DFT results

HSEsol gives ZB gallium monoarsenide(1 1 0) (12.1 Å thick) a calculated energy band gap of 1.49 eV. Experiment gives bulk GaAs (F-43m) a band gap of 1.4 eV (300 K). PBEsol predicts that a (11-20) slab of columbium carbide (NbC) (P6_3/mmc) (7.8 Å thick) has a calculated energy band gap of 0.00 eV. Experimentally, bulk NbC (Fm-3m) has a band gap of 0 eV (a metal, no gap). r2SCAN predicts that SnGeO4(0 0 1) (P-42_1m) (18.3 Å thick) has a calculated energy band gap of 0.56 eV. PBEsol predicts that E-phase NiTiSi(0 1 0) (3.6 Å thick) has a calculated energy band gap of 0.00 eV. vdW-DF-cx predicts that the (101) surface of Ni2B (I4/mcm) (6.4 Å film) has a calculated energy band gap of 0.00 eV. Experiment gives bulk Ni2B (I4/mcm) a band gap of 0 eV (metallic, no gap). PBE gives a (001) film of Sr2MnO4 (about 12 Å thick, with Pb for the outermost Sr) a calculated energy band gap of 0.00 eV. PBE predicts that BeGeAs2(11-20) (R3m) (3.9 Å thick) has a calculated energy band gap of 0.96 eV. SCAN predicts that the (010) surface of monoclinic NaOH (P21/m) (6.8 Å film) has a calculated energy band gap of 3.24 eV. BLYP predicts that a (11-20) slab of WMoC2 (tungsten molybdenum carbide) (P-6m2) (8.7 Å thick) has a calculated energy band gap of 0.00 eV. As measured, bulk WMoC2 (hexagonal, P-6m2) has a band gap of 0 eV (a metal, no gap). MS2 predicts that Si3Ge2C3 (Fmm2) has a calculated energy band gap of 0.70 eV. GLLB-SC predicts that a sheet of Mo4TeS3Se4 has a calculated energy band gap of 1.96 eV. PBE0@PBE predicts that a (1 0 1) slab of platinous sulfide (PtS) (P4_2/mmc) (12.2 Å thick) has a calculated energy band gap of 2.12 eV. Experimentally, PtS (tetragonal, B17, P42/mmc) has a band gap of 0.64 eV (polycrystal, thermal gap, p-type). PBE+D3 gives Ga2TeSe (P-6m2) (remark: doubtful: the gap is so narrow that the bands may be crossed or inverted) a calculated energy band gap of 0.07 eV. As measured, GaTe0.5Se0.5 (alloy, monoclinic, C2/m) has a band gap of 1.8 eV (nanostructure, photoluminescence). WC predicts that K4TiO4 (potassium titanium oxide) (P-1) has a calculated energy band gap of 3.36 eV. HSE03 predicts that GeSiO4(0 0 1) (P2/c) (9.3 Å thick) has a calculated energy band gap of 4.72 eV. LDA predicts that a (1 1 0) slab of aluminium nitride (AlN) (Fm-3m) (5.7 Å thick) has a calculated energy band gap of 0.86 eV. Experiment gives bulk AlN (P63mc) a band gap of 6.1 eV (direct).